DFT results

When a neutral O vacancy (site 3 of 3) in Mg4MnO5 (space group #166) (vs. pure elements, 40 atoms/cell) is calculated with DFT-LDA (remark: doubtful: it includes the strain energy of another functional's geometry), the E_f is 7.40 eV.

When In2GaAs2Sb (space group Imm2) is calculated with PET-MAD-S 1.6 (machine-learned potential), the atomic volume is 28.5 Å³/atom.

When diamond cubic Si (space group Fd-3m) is calculated with GFN1-xTB (tight binding), the maximum phonon frequency at Γ (simulation cell) is 439.8 cm^-1.

When TiNbGe2Si2 (space group #5) is calculated with PET-OMat-S (machine-learned potential), the bulk modulus is 140 GPa.

We ran PBE+D3(BJ) on neutral interstitial Bi in Bi4O4Cl3Br (space group #38) (24-atom host supercell) and found that its net spin magnetic moment per cell is 1 μB and its maximum local spin moment is 0.428 μB.

We ran DFT (r2SCAN) on CrMnSb2 (space group #58) and found that its density of states N(E) averaged over approximately E_F ± 0.4 eV is 0.359 states/eV per atom, its spin polarization near the Fermi level is 38.78 % and its maximum local spin moment is 3.898 μB.

When the (001) surface of Ga2Al2SiO8 (space group C2/m) (22.4 Å film) is calculated with PBE0, the EA is 3.86 eV.

We ran DFT-LDA on a (110) slab of Cr2In (space group #139) (6.4-Å-thick slab) and found that its density of states N(E) averaged over approximately E_F ± 0.2 eV is 1.124 states/eV per atom.

When Pt2RuNiSi4 (space group #6) is calculated with DFT-LDA, the density of states N(E) averaged over approximately E_F ± 0.4 eV is 0.325 states/eV per atom.

We ran DFT (r2SCAN) on a neutral Mg antisite on the Zn site in ordered Mg0.5Zn0.5O (space group #166) (vs. pure elements, 64 atoms/cell) and found that its E_f is -2.90 eV.

We ran revPBE on a (010) slab of GaAl2Bi3 (space group #44) (20.2-Å-thick slab) and found that its IP is 3.93 eV.

We ran DFT (PBEsol) on Al8N2As4SbP (space group Fmm2) and found that its atomic volume is 19.1 Å³/atom.

When Pb substituting for Sb in a sheet of BiSbTe3 (1 in 4) is calculated with DFT (r2SCAN), the work function Φ is 5.28 eV.

As measured, the (001) surface of TaC (Fm-3m) has a work function of 4.3 eV ((001) face, experiment quoted from Aizawa). When a (001) slab of rock-salt TaC (17.9-Å-thick slab) is calculated with DFT (PBE), the work function Φ is 3.58 eV.

We ran DFT (PBE) on In4AlP2As3 (space group #160) (remark: without LO-TO splitting) and found that its highest optical phonon frequency at Γ is 358 cm^-1.

When a neutral N interstitial in InGa3N4 (space group P63mc) (48-atom cell) is calculated with hybrid DFT (HSE06), the calculated HOMO-LUMO gap is 1.421 eV, the net spin magnetic moment per cell is 1 μB and the maximum local spin moment is 0.249 μB.

When PdTe2 (space group Pa-3) is calculated with DFT (PBE), the unit-cell edge length a is 6.678 Å.

When a (11-20) slab of ordered AlAs0.5Sb0.5 (space group #160) (6.3-Å-thick slab) is calculated with WC, the EA is 4.92 eV.

When ZrS2 (space group #164) is calculated with DFT (r2SCAN), the calculated E_g^dir is 1.709 eV.

We ran DFT (PBEsol) on a (110) slab of Nb (18.7-Å-thick slab) and found that its density of states N(E) averaged over approximately E_F ± 0.2 eV is 1.414 states/eV per atom.

We ran DFT-LDA on a two-dimensional structure of NiTiCl6 (space group #146) (2L) and found that its cleavage energy is 0.26 J/m².

We ran DFT (PBEsol) on Co4Ni3PtB4 (space group Amm2) and found that its total magnetic moment per atom is 0.25 μ_B/atom.

When CdHgZn3S5 (space group #160) is calculated with Stillinger-Weber (force field), the min. optical phonon freq. at Γ (imag. as negative) is 43.98 cm^-1.

When a two-dimensional structure of NbWTe2S2 is calculated with DFT (PBE) (remark: doubtful: it includes the strain energy of another functional's geometry), the formation enthalpy is -0.59 eV atom⁻¹.